First-principles data

half-Heusler YPtSb, uniaxially strained by -1.5% along [111] by DFT-HSE06 → calculated minimum vertical band gap 0.747 eV; vs observed: unstrained YPtSb (F-43m): band gap 0.16 eV (high-temperature resistivity)
PtCu2Al (P4/mmm) by MS2 → average volume per atom 12.9 A^3/atom
Mn3Si (Pm-3n) by DFT-PBEsol → bulk modulus 271 GPa
KScS2 (R-3m) by DFT (LDA) → ΔHf -1.95 eV atom⁻¹
Mg3Hf4Zr2N3 (P-1) by DFT-PBEsol → theoretical density 8.180 g/cm^3, mean nearest-neighbour distance 2.457 angstrom, a-axis length 5.570 angstrom, unit cell dimension b 5.573 angstrom, lattice parameter c 7.863 angstrom, mean interatomic distance between zirconium and its 3 nearest neighbouring atoms 2.257 angstrom
Ca4Zn (I4/mmm) by DFT-PBEsol (remark: without LO-TO splitting) → maximum zone-center phonon frequency (no LO-TO splitting) 178 cm^-1
TiPt2Se6 (P-3m1), at 2 GPa by rVV10 → average volume per atom 21.5 A^3/atom
Ba2CuNiO4 (C2/m), under biaxial strain of -1% in the (001) plane by PBEsol+SOC → magnetization M 0.12 Bohr magnetons per atom
PdAgO2 (Pmmm), under biaxial strain of +1% in the (001) plane by DFT-HSE06 → frequency of the lowest Γ-point optical mode (negative values denote imaginary frequencies) 123.7 cm^-1
In2Al2N3As (Cmm2), lattice fixed to that of Ga2Al2N3As by DFT-r2SCAN (remark: without LO-TO splitting) → maximum zone-center phonon frequency (no LO-TO splitting) 745 cm^-1
CaMg2P2 (P-3m1), -1.2% uniaxial strain along [0001] by DFT-r2SCAN (remark: without LO-TO splitting) → maximum zone-center phonon frequency (no LO-TO splitting) 329 cm^-1
MgCdZn4Se2Te4 (C222) by PET-OMAD-S (machine-learned potential) → bulk modulus 48 GPa
D022 VPt3 by DFT-HSE06 → average volume per atom 14.9 A^3/atom; vs observed: volume 14.58 Å³/atom (diffraction)
Al3PAsSb (C222) by DFT-r2SCAN (remark: without LO-TO splitting) → maximum zone-center phonon frequency (no LO-TO splitting) 406 cm^-1
Ti3MoC4 (R-3m) by DFT-r2SCAN → ΔHf -0.82 eV atom⁻¹
Ca3AlGa2Si2NbO14 (C2), +1% uniaxial strain along [100] by DFT-PBEsol → total (electronic + ionic) dielectric constant 26.5
CaPd2SiAs (I4mm) by PET-OMat-S (machine-learned potential) → GH 34.10 GPa, E_VRH 91.55 GPa, second-order elastic constant C11 151.7 GPa, second-order elastic constant C12 49.88 GPa, second-order elastic constant C13 78.93 GPa, second-order elastic constant C33 158.7 GPa
Fe4Ag5 (I4/mmm) by DFT-PBEsol → frequency of the lowest Γ-point optical mode (negative values denote imaginary frequencies) 74.88 cm^-1
CsBrF6 (R-3m), under biaxial strain of +2.25% in the (11-20) plane by DFT-r2SCAN → frequency of the lowest Γ-point optical mode (negative values denote imaginary frequencies) 28.13 cm^-1
LuSc3In2N6 (P3m1) by DFT-r2SCAN → average volume per atom 12.2 A^3/atom
SrHSI (P63mc) by PET-OMat-S (machine-learned potential) → ΔHf -1.32 eV atom⁻¹
Cs2PbBr2ClI (I4mm) by DFT-PBEsol → effective mass of electrons 0.26 m0
TiNbGe4 (F222) by PET-OMAD-S (machine-learned potential) → average volume per atom 15.7 A^3/atom
3R-NbSe2 (R3m), under biaxial strain of +0.5% in the (0001) plane by GFN1-xTB (tight binding) (remark: doubtful: it relaxed to a cell whose proportions differ from the given one's by over 8%) → density of states within about 0.2 eV of the Fermi energy 1.520 states/eV per atom, average vF 1.186 10⁵ m/s, E(ε) − E(0) 0.466 meV atom⁻¹, mean biaxial stress (tension positive) 0.520 GPa
Ba2CoGa (R3m) by DFT-PBEsol → average volume per atom 33.1 A^3/atom
LiYPdSn (F-43m) by DFT-r2SCAN → average volume per atom 18.9 A^3/atom
LaScOTe2 (P4/nmm) by MACE-MPA-0 (machine-learned potential) → ΔHf -2.15 eV atom⁻¹
YCo4Sn (Cmmm) by DFT-PBEsol → ΔHf -0.17 eV atom⁻¹
Mg6Ga3Si2Ge (C2), under biaxial strain of -1.6% in the (001) plane by DFT-r2SCAN → frequency of the lowest Γ-point optical mode (negative values denote imaginary frequencies) 84.64 cm^-1
corundum V2O3, -3% equibiaxial strain in (10-10), other strain components zero by DFT-HSE06 (remark: doubtful) → calculated band gap 0.87 eV; vs observed: unstrained V2O3 (phase not stated): band gap 0.66 eV (70 K)
TiTaMo2 (F-43m) by DFT-r2SCAN → average volume per atom 16.2 A^3/atom
Hf2GeN4 (I-42d) by r2SCAN+D3(BJ) → effective mass of electrons 0.53 m0